GaTlNa2Se6 (Cm) by r2SCAN (remark: without LO-TO splitting) -> top optical phonon 217 cm-1
Al5NbTaTi (P4/mmm) by PBEsol -> phonon-limited resistivity at 300 K 18 μΩ cm
TiAg2MgSe4 (I-4) by LDA -> volume 24 Å³/atom
SrIrCuZn (R3m) by HSE06 -> density of states within about 0.2 eV of the Fermi level 0.347 states/eV per atom, mean Fermi velocity 6.097 10⁵ m/s
Ba3Sb2 (P-3m1) by rev-vdW-DF2 (remark: doubtful: the gap is so narrow that the bands may be inverted) -> mean electron mass 0.33 m_e
CuAu2Ti (P4mm) by SevenNet-l3i5 (machine-learned potential) -> energy of formation -0.2 eV/atom
NbBiSr2O6 (C2/m) by HSE06 -> density 6.482 g/cm³, mean distance to the nearest neighbour 2.123 Å, lattice constant a 10.12 Å, lattice constant b 5.913 Å, lattice constant c 5.949 Å, β of the conventional cell 124.4 °
CaLaLuZn (I4/mmm) by HSE06 -> energy of formation -0.1 eV/atom
InLa2Ge (P4/mmm) by PET-MAD-S 1.6 (machine-learned potential) -> shear modulus (Hill average) 15.64 GPa, Young's modulus (Hill average) 43.00 GPa, elastic constant C11 78.12 GPa, elastic constant C12 61.17 GPa, elastic constant C13 43.59 GPa, elastic constant C33 69.26 GPa
WVS2Te2 (P-6m2) by HSE06 (remark: doubtful: it includes the strain energy of another functional's geometry) -> energy of formation -0.5 eV/atom
PdPtHf4 (P4/mmm) by SOGGA -> density of states within about 0.2 eV of the Fermi level 0.537 states/eV per atom
α-cristobalite GeO2 (P41212) by PET-MAD-S 1.6 (machine-learned potential) -> lowest optical phonon at the zone centre (negative if imaginary) 70.02 cm⁻¹
WCu2Ni (P4/mmm) by HSE06 -> volume 13 Å³/atom
InFrO2 (I-42d) by LDA -> mean electron mass 0.25 m_e
ScLuTe2BrCl (Pmm2), +3% biaxial strain in the (001) plane, other dimensions held by HSE06+D3 (remark: without LO-TO splitting) -> top optical phonon 264 cm-1
VZrHfN2 (R3m) by MS0 -> volume 13 Å³/atom
Zn2CdSSe2 (Cm) by r2SCAN+D3(BJ)-ATM -> hole mass (harmonic mean over directions) 0.330 m_e
ZnHg2Cd2Se5 (R3m), +1.2% biaxial strain in the (10-10) plane by HSE06 -> calculated band gap 0.5 eV
BeMgSi2P4 (I-4) by PET-OMAD-S (machine-learned potential) -> energy of formation -0.4 eV/atom
Pt2S3Te (P3m1), -1.5% biaxial strain in the (0001) plane by r2SCAN+D3(BJ) -> lowest optical phonon at the zone centre (negative if imaginary) 32.35 cm⁻¹
SnGeO4 (P2/c) by TASK -> calculated smallest direct gap 3.346 eV
Na8Se3O (Pm-3m) by PBEsol -> mean electron mass 0.24 m_e
Al2GaN3 (Imm2) by HSE06 -> calculated band gap 4.5 eV; vs experiment: Al2GaN3 (alloy, P63mc): band gap 4.87 eV (film, optical transmittance and reflectance)
InTi2ZrC (P4/mmm) by HSE06 -> energy of formation -0.6 eV/atom
MoGaSb (I4mm) by r2SCAN+SOC -> volume 17 Å³/atom
Co2CuAl (Fm-3m), on the lattice of Rh2CuAl by r2SCAN (remark: doubtful; without LO-TO splitting) -> top optical phonon 263 cm-1
Fe3V5 (Cmmm) by PET-OMat-S (machine-learned potential) -> volume 12 Å³/atom
SnMn2Se4 (Cmmm) by r2SCAN+rVV10 -> volume 23 Å³/atom
Ca2LaTaO6 (P21/c) by r2SCAN -> volume 14 Å³/atom
Pt2Se3Te (P3m1) by r2SCAN+D3(BJ) -> volume 22 Å³/atom
VTa2C2Si (I4mm) by r2SCAN+SOC -> density of states within about 0.2 eV of the Fermi level 0.346 states/eV per atom
2H-TaS2 (P63/mmc), +3% biaxial strain in the (0001) plane by HSEsol -> calculated band gap 0.0 eV